First-principles data

| formula | symmetry | case | experimental value | theory | V/N [A^3/atom] |
|---|---|---|---|---|---|
| NaMo2F7 | Fm-3m, #225 | - | - | r²SCAN+U | 13.8 |
| K2GeAs2 | Ibam | - | volume = 30.58 Å³/atom (diffraction) | PBE | 31.9 |
| Li2PdI4 | I4/m, #87 | - | - | r²SCAN+rVV10 | 32.0 |
| lithium ruthenate | C2/c, #15 | - | - | r2SCAN | 8.8 |
| Mg2Mn2CrO8 | C2/m | - | - | r²SCAN+U | 10.6 |
| Sr2CrTaO6 | I4/m, #87 | - | - | PBE | 12.5 |
| Ba3MoTc2O9 | C2/m, #12 | - | - | r²SCAN+U | 13.3 |
| La2ZrS5 | Pmc2_1, #26 | - | La2ZrS5 (Pnma): volume = 21.71 Å³/atom (100 K, diffraction) | r2SCAN | 22.6 |
| rubidium telluride | P-3m1, #164 | - | - | r²SCAN+rVV10 | 43.6 |
| tetragonal CsAgCl2 | - | - | CsAgCl2 (Cmcm): volume = 29.84 Å³/atom (diffraction) | PBEsol | 30.0 |
| iron oxychloride | Pmn2_1, #31 | - | FeOCl (Pmmn): volume = 16.47 Å³/atom (diffraction) | r²SCAN+U | 19.3 |
| Fe9NbO16 | P2_1, #4 | - | - | r²SCAN+U | 11.5 |
| RbCo2F6 | P4/nmm | - | - | r²SCAN+U | 14.2 |
| RbYbSe2 | R-3m | - | - | r2SCAN | 30.3 |
| HgZnGeS4 | I-4, #82 | - | - | HSE06 | 23.6 |
| CoMnO4H | P2/m, #10 | - | - | PBE | 8.0 |
| Li2SrMgF6 | R-3, #148 | - | - | HSE06 | 12.8 |
| VIBr2 | P-1, #2 | - | - | r²SCAN+U+rVV10 | 30.2 |
| MnCrSe2Br | Pnma, #62 | - | - | r2SCAN | 22.4 |
| nickel(II) fluoride | R-3m, #166 | - | NiF2 (P42/mnm): volume = 11.12 Å³/atom (diffraction) | PBE | 13.8 |
| cesium hydride | Ibam, #72 | - | CsH (Fm-3m): volume = 32.40 Å³/atom (diffraction) | r2SCAN | 41.0 |
| Tl2HgF4 | I4/mmm, #139 | - | - | r²SCAN+rVV10 | 19.6 |
| Ti3Rh | P4/mmm, #123 | - | - | PBE | 15.9 |
| cotunnite lead(II) chloride | - | - | volume = 25.91 Å³/atom (diffraction) | HSE06 | 27.7 |
| MnFe2Se4 | I-4, #82 | - | - | r2SCAN | 24.6 |
| Ta2ReB2 | P4/mbm, #127 | spin polarization neglected | - | PBE | 12.1 |
| platinum monoboride | R-3m, #166 | - | PtB (P63/mmc): volume = 9.91 Å³/atom (diffraction) | PBE | 11.8 |
| C15 ZrW2 | - | - | volume = 18.51 Å³/atom (diffraction) | r2SCAN | 18.5 |
| KAgC2O5 | P2_1, #4 | - | - | r²SCANh | 13.1 |
| LiFePd2 | Fm-3m, #225 | - | - | r2SCAN | 13.4 |
| O3-NaTiO2 | - | - | - | r²SCAN+U+rVV10 | 10.9 |
| K2Mn2O3 | P42/nnm | - | - | PBE | 17.9 |